Simulation summary

MACE-MPA-0 (machine-learned potential) gives Sn2Ge3C in P3m1 a volume of 23 Å³/atom.
PBEsol gives MgBi2O6 in P42/mnm a volume of 13 Å³/atom.
r2SCAN predicts that BaCuBi in P-6m2 has a volume of 31 Å³/atom. In the lab, BaCuBi (P63/mmc) shows a volume of 30.43 Å³/atom (diffraction).
PET-OMat-S (machine-learned potential) predicts that Pd3In in Pm-3m has a volume of 16 Å³/atom.
r2SCAN predicts that Cd5Se3Te2 in Imm2 has a volume of 31 Å³/atom.
r2SCAN gives U2Co2In in P4/mbm a volume of 18 Å³/atom.
r2SCAN gives Sr3Bi2 in P-3m1 a volume of 41 Å³/atom.
r2SCAN predicts that CaGaBSnO6 in R3 has a volume of 12 Å³/atom.
BLYP predicts that CsLiCuAgBr4 in C2 has a volume of 35 Å³/atom.
PET-OMat-S (machine-learned potential) predicts that ordered Mg0.4Cd0.6S in I-4m2 has a volume of 25 Å³/atom.
r2SCAN predicts that Ba3Pt7Ga2 in C2/m has a volume of 20 Å³/atom.
r2SCAN gives InGa2As2Sb in Cm a volume of 27 Å³/atom.
PBEsol gives TlScO2 in Ima2 a volume of 18 Å³/atom.
MEAM (force field) predicts that TiPd7 in I4/mmm has a volume of 15 Å³/atom.
rVV10 predicts that Ag2MoBr6 in R-3 has a volume of 28 Å³/atom.
r2SCAN predicts that Pb2Hf5ZrO14 in Pm has a volume of 14 Å³/atom.
r2SCAN gives Sr2MgAg in P4/mmm a volume of 33 Å³/atom.
EAM (force field) gives AgAl in Pmmn a volume of 17 Å³/atom. Experiment gives AgAl (R-3m) a volume of 17.18 Å³/atom (diffraction).
r2SCAN predicts that K8NaLi3P4 in Imm2 has a volume of 28 Å³/atom.
GAM predicts that ordered ZnAl1.5Ga0.5Se4 in R-3m has a volume of 23 Å³/atom.
PBEsol gives SrPtO3 in R-3 a volume of 14 Å³/atom.
SevenNet-l3i5 (machine-learned potential) predicts that ordered CdAs0.75P1.25 in P1 has a volume of 26 Å³/atom.
PBEsol gives Sc3Te4 in C2/m a volume of 28 Å³/atom.
PET-MAD-S 1.6 (machine-learned potential) gives Mg3RhAg2 in P4/mmm a volume of 17 Å³/atom.
r2SCAN gives TaSi2C3 in I-4m2 a volume of 12 Å³/atom.
LDA gives LaTiSnO6 in I-4 a volume of 13 Å³/atom.
PET-OMAD-S (machine-learned potential) gives AgTl3Te2 in P21/c a volume of 30 Å³/atom. Experiment gives it a volume of 30.15 Å³/atom (diffraction).
HSE06 predicts that ordered Cd0.2Hg0.4Zn0.4Te in I-4m2 has a volume of 33 Å³/atom.
HSE06 gives Cu2CoBr4 in I-42m a volume of 27 Å³/atom.
rVV10 predicts that ordered WTe0.75S1.25 in Cm has a volume of 22 Å³/atom.
PBEsol predicts that Ba2AgAuAs2 in P-6m2 has a volume of 27 Å³/atom.
MEAM (force field) gives Mn5Fe2 in C2/c a volume of 12 Å³/atom.